Simulation summary

| Formula | Space group | expt. | Method | Result |
|---|---|---|---|---|
| yttrium hafnium nitride YHf5N6 | No. 12 | - | r2SCAN | plasma frequency 7.19 eV; √⟨v_F²⟩ 9.20 ×10⁵ m/s; resistivity–mean free path product (ρλ) 9.23 ×10⁻¹⁶ Ω m²; lowest plasma frequency ωp 6.93 eV; largest principal plasma frequency 7.61 eV; ρλ along the most favorable axis 8.40 ×10⁻¹⁶ Ω m² |
| intermetallic Ba2PtSn | No. 11 | - | r2SCAN | ρλ along the worst axis 886 ×10⁻¹⁶ Ω m² |
| intermetallic MoPd12Al3 | No. 123 | - | r2SCAN | Mo 4d electron count per atom (filled states) 5.0; DOS-weighted average of E − EF over occupied Mo 4d states -3.11 eV; Pd 4d electron count per atom (filled states) 9.3; DOS-weighted average of E − EF over occupied Pd 4d states -3.02 eV; Al 3p electron count per atom (filled states) 1.9; DOS-weighted average of E − EF over occupied Al 3p states -3.90 eV |
| Bi2O5Si | No. 15 | Bi2O5Si (monoclinic ferroelectric, Cc): bulk modulus = 69 GPa (300 K, high-pressure synchrotron powder XRD) | r2SCAN | shear modulus G 31.3 GPa; elastic modulus 76.7 GPa; Poisson's ratio ν 0.23; ρ 7.43 g/cm3; B 43.9 GPa; universal anisotropy index A^U 1.5 |
| La2FeAgN | P4/mmm | - | r2SCAN | average volume per atom 21.1 A^3/atom |
| intermetallic ZrRh2Ag | No. 123 | - | r2SCAN | Rh–Ag nearest-neighbor distance 2.79 angstrom; Zr–Rh nearest-neighbor distance 2.79 angstrom |
| barium aluminum tin sulfide BaAl2SnS6 | No. 15 | - | r²SCAN+rVV10 shifted to the HSE06 gap | refractive index n (λ → ∞) 2.42; optical dielectric constant 5.85; 589 nm refractive index 2.68; optical birefringence (λ → ∞) 0.052; birefringence (λ = 589 nm) 0.196; direct-transition absorption onset at α = 1 × 10⁴ cm⁻¹ 1.67 eV |
| Ca2O4Si | No. 11 | - | r2SCAN | electric field gradient Vzz at Si 1.27 ×10²¹ V/m²; electric field gradient asymmetry η at the silicon nucleus 0.26 |
| intermetallic Pt2AgIn | No. 123 | - | r2SCAN | CIE 1976 lightness 80; a* 1; CIELAB b* (+ yellow, − blue) 4; CIE 1976 a,b chroma 4 |
| rubidium potassium titanium bromide RbK2TiBr6 | No. 1 | - | r²SCAN+U+rVV10 shifted to the HSE06 gap | direct-transition absorption onset at α = 1 × 10⁴ cm⁻¹ 3.92 eV; calculated optical absorption onset relative to Eg 1.20 eV; direct-transition absorption onset at α = 10 × 10⁴ cm⁻¹ 4.19 eV; direct contribution to the absorption coefficient at 589 nm 0.00 per μm; ideal PCE at 0.5 μm absorber thickness (direct transitions only) 1.4 % |
| yttrium nickel arsenide YNiAs | No. 187 | - | r2SCAN | real relative permittivity (n² − k²) at 633 nm -2.5; dielectric loss factor ε″ at 633 nm wavelength 13 |
| intermetallic ZrPtAl | No. 62 | - | r2SCAN | small-sphere absorption in water over the 400–700 nm range 18 μm²/μm³; small-sphere absorption in water over the 700–1350 nm range 5.0 μm²/μm³ |
| C6H4ClN3O4 | No. 4 | - | r²SCAN+rVV10 | energy above hull (E_hull) 546 meV/atom; E_coh per atom 4.75 eV/atom; ρ 1.89 g/cm3 |
| C4H7NO5 | P212121 | - | r²SCAN+rVV10 | ΔEf -0.73 eV/atom |
| AgCl2K5O2 | No. 65 | - | r²SCAN+rVV10 | Ag–O nearest-neighbor distance 2.01 angstrom; K–O nearest-neighbor distance 2.49 angstrom; K–Cl nearest-neighbor distance 3.29 angstrom |
| Sc3GeC | Pm-3m | - | r2SCAN | C 2p electron count per atom (filled states) 3.5; DOS-weighted average of E − EF over occupied C 2p states -3.10 eV |